Relaxed structures from a DFT study of Cu on In's site in InAs (F-43m)

They can include metastable forms and reference structures, such as a clean host or a free molecule. Learned potentials proposed many of the starting structures, and made any amorphous part.

A periodic cell (As27CuIn26, charge -1, net moment 1 μB), relaxed in DD-RSH-CAM with forces of up to 0.12 eV/Å left:
54
Lattice="9.1235 0 -9.1235 0 9.1235 -9.1235 9.1235 9.1235 0" pbc="T T T"
In 12.128 12.137 -18.213
In 15.239 15.227 -18.22
Cu 18.226 18.218 -18.237
As 10.547 10.565 -16.819
As 16.82 16.779 -16.807
As 13.687 13.681 -16.738
In 12.125 9.169 -15.247
In 9.164 12.142 -15.24
In 15.198 12.166 -15.198
In 12.177 15.201 -15.198
In 18.23 15.223 -15.228
In 15.254 18.215 -15.246
As 10.653 7.603 -13.702
As 7.61 10.648 -13.702
As 13.687 10.621 -13.688
As 10.64 13.684 -13.684
As 16.734 13.683 -13.688
As 13.684 16.746 -13.683
In 12.17 6.098 -12.16
In 9.129 9.123 -12.177
In 6.085 12.156 -12.164
In 12.178 12.166 -12.174
In 15.199 15.203 -12.172
In 15.251 9.172 -12.125
In 18.22 12.146 -12.131
In 9.158 15.227 -12.134
In 12.117 18.214 -12.112
As 10.652 4.557 -10.648
As 7.604 7.603 -10.645
As 13.711 7.605 -10.646
As 4.546 10.646 -10.64
As 10.65 10.641 -10.647
As 16.819 10.578 -10.556
As 7.602 13.683 -10.648
As 13.684 13.686 -10.636
As 10.551 16.783 -10.547
In 15.244 12.145 -9.158
In 9.127 6.075 -9.123
In 6.072 9.124 -9.12
In 12.182 9.123 -9.124
In 9.128 12.168 -9.121
In 12.138 15.229 -9.147
As 7.603 4.556 -7.598
As 4.546 7.604 -7.598
As 10.648 7.603 -7.602
As 7.604 10.641 -7.599
As 13.708 10.646 -7.607
As 10.655 13.68 -7.595
In 3.052 3.031 -6.077
In 6.091 6.098 -6.082
In 9.127 9.124 -6.066
As 4.567 4.568 -4.56
As 7.605 7.604 -4.54
As 10.645 10.648 -4.542
